DFT results

With PET-OMat-S+D3(BJ) (machine-learned potential), we obtain for an atomically thin sheet of ordered Sb2S1.5Te1.5 [Cm] (3-layer stack) a cleavage energy E_cl of 0.42 J/m^2.
Calculations on bismuth on the tantalum site (BiTa) in HfN7Nb4Ta2 [C2/m] (site fraction 1/6) with r2SCAN meta-GGA yield a DOS within ~0.4 eV of E_F of 0.287 states/eV per atom.
Calculations on a (001)-oriented surface of OSeZr [P2_13] (5.8-Å-thick slab) with HSE03 yield a calculated lowest direct bandgap of 2.548 eV.
Calculations on a (10-10)-oriented surface of wurtzite OZn (8.5-Å-thick slab) with GGA-PBE yield a VBM depth below vacuum of 5.79 eV. Measurements on it find an ionisation energy of 7.82 eV ((10-10) face).
With r2SCAN+rVV10, we obtain for tetragonal OPb a volume of 19.8 Å³ per atom. Experiment gives OPb (P4/nmm) a volume of 19.83 Å³/atom (295 K, diffraction).
With HSE06@PBE, we obtain for the (010) surface of Ta2O5 [Cmmm] (13.0 Å film) a conduction band minimum below the vacuum level of 4.03 eV. In experiments on Ta2O5 (phase not stated), the electron affinity is 3.3 eV.
With r2SCAN meta-GGA, we obtain for a (010)-oriented surface of ordered In0.5Sc0.25Al0.25N [Cm] (6.9-Å-thick slab) a VBM depth below vacuum of 5.09 eV.
With GGA-PBE, we obtain for a (11-20)-oriented surface of BaBiHfSb [R3m] (8.8-Å-thick slab) an average nearest-neighbor distance of 3.002 Å, an extent of the slab's atomic coordinates along the surface normal of 7.181 Å and a min. internuclear distance of 2.799 Å.